## ScAlSi₂ (P-3m1)
PET-OMat-S (machine-learned potential) results
volume: 17.9 Å³ per atom

## Ta3B4 (Immm)
DFT-r2SCAN results
lattice constant a: 3.136 Å
lattice constant b: 3.289 Å
lattice constant c: 14.02 Å
density: 13.46 g/cm³
mean distance to the nearest neighbour: 2.065 Å
shortest distance from B to its first shell of neighbours: 1.801 Å
experiment: a = 3.133 Å (on the paper's own axes), density 13.6 g/cm³ (Nb3B4 type, X-ray)